Simulation summary

Compound	Space group	Case	Method	Result	observed
ZnC4H4SeS3	P1	-	PBEsol	a-axis length 5.740 angstrom; b-axis lattice constant 5.913 angstrom; crystal density 2.225 g/cm3; mean nearest-neighbour distance 1.449 angstrom; minimum distance from Zn to its nearest neighbors 2.310 angstrom; maximum first-shell bond length around zinc 2.427 angstrom	-
Mg2SiO4	Cmc2_1	+1.2% biaxial strain in the (001) plane	r²SCAN	a-axis length 2.798 angstrom; b-axis lattice constant 9.489 angstrom; length of lattice vector c 9.306 angstrom; crystal density 3.783 g/cm3; mean nearest-neighbour distance 1.851 angstrom; minimum distance from Mg to its nearest neighbors 2.005 angstrom	unstrained Mg2SiO4 (forsterite, Pnma): density 3.22 g/cm³ (theoretical density)
VCo3Al2	P4/mmm	-	PBEsol	a-axis length 2.821 angstrom; length of lattice vector c 8.621 angstrom; crystal density 6.818 g/cm3; mean nearest-neighbour distance 2.443 angstrom; minimum distance from Co to its nearest neighbors 2.438 angstrom; maximum first-shell bond length around cobalt 2.909 angstrom	-
wurtzite GaP	P63mc	-0.75% biaxial strain in the (11-20) plane	r²SCAN	a-axis length 3.822 angstrom; length of lattice vector c 6.288 angstrom; crystal density 4.179 g/cm3; mean nearest-neighbour distance 2.345 angstrom; minimum distance from P to its nearest neighbors 2.345 angstrom; maximum first-shell bond length around phosphorus 2.355 angstrom	GaP (P63mc): a = 3.839, c = 6.34 Å (nanostructure, powder X-ray diffraction); unstrained GaP (cubic -43m, F-43m): density 4130 kg/m³